Calculated properties

SnSe [Pm-3m, no. 221] by DFT (r2SCAN) => mean atomic volume 24.7 Å³/atom [measured: SnSe (Fm-3m): volume = 27.27 Å³/atom (diffraction)]
LuTaN2O [P2_1/c, no. 14] by MACE-MPA-0 (machine-learned potential) => polycrystalline shear modulus in the Voigt-Reuss-Hill approximation 75.00 GPa, VRH Young's modulus 197.5 GPa, Hill-averaged Poisson ratio 0.317, longitudinal sound velocity vl (polycrystalline) 5.135 km/s, transverse acoustic velocity vT in polycrystalline form 2.659 km/s, Debye temperature derived from elastic moduli 381.6 K